DFT results

formula  symmetry  case  theory  remark  result  experiment
AsS  #15  -  r2SCAN+D3(BJ)  -  volume per atom 24.9 Å^3/atom  volume = 25.21 Å³/atom (diffraction)
α-quartz SiO₂  #152  +1.5% biaxial strain in the (0001) plane  DFT (PBEsol)  -  relative change in the (0001) interplanar spacing -0.176 %  -
SnSi₇  #215  +1% uniaxial strain along [110]  PET-OMat-S (machine-learned potential)  -  min. optical phonon freq. at Γ (imag. as negative) 98.48 cm-1  -
CrVSe₄  #65  at 5 GPa  DFT-LDA  -  volume per atom 18.0 Å^3/atom  -
Ge3SnTe4  P4/mmm  -  DFT (PBE)  -  E_form -0.11 eV atom⁻¹  -
SnS₂  #227  +0.5% biaxial strain in the (001) plane  DFT (PBE)  -  min. optical phonon freq. at Γ (imag. as negative) 59.56 cm-1  -
ScAl3O6  Cm  +0.5% biaxial strain in the (100) plane  CHGNet 0.3.0+D3(BJ) (machine-learned potential)  -  volume per atom 9.7 Å^3/atom  -
In₂Ga₅AlN₈  #8  +1.5% biaxial strain in the (100) plane  DFT (PBE)  -  volume per atom 13.0 Å^3/atom  -
TiSi₂O₆  #21  -  DFT (PBE)  -  crystal density 2.286 g/cc; average nearest-neighbour interatomic distance 1.658 Å; a 5.200 Å; lattice parameter b 9.513 Å; unit cell dimension c 5.875 Å  -
TaNb₂P₃  #71  -  DFT (PBEsol)  -  density of states within about 0.2 eV of the Fermi energy 0.680 states/eV per atom  -
KBiZr₂O₆  #225  -  DFT (r2SCAN)  -  a 8.270 Å; crystal density 6.182 g/cc; average nearest-neighbour interatomic distance 2.239 Å  -
MgZn₃S₂Se₂  #156  -0.75% uniaxial strain along [0001]  DFT (PBE)  without LO-TO splitting  ω_max(Γ) 367 cm-1  -
GaP  #187  -  DFT-LDA  -  E_form 0.09 eV atom⁻¹  GaP (F-43m): formation enthalpy = -103.2 kJ/mol (298 K, tin solution calorimetry)
SnPb₄Si  #156  -  DFT (PBE)  -  volume per atom 37.9 Å^3/atom  -
Li4OS  P-43m  -  GW (G₀W₀@LDA)  -  calculated smallest direct gap 4.835 eV  -
rock salt ZnS  -  -  revPBE  -  calculated bandgap 0.00 eV  ZnS (phase not stated): band gap = 3.68 eV (bulk, approximate value)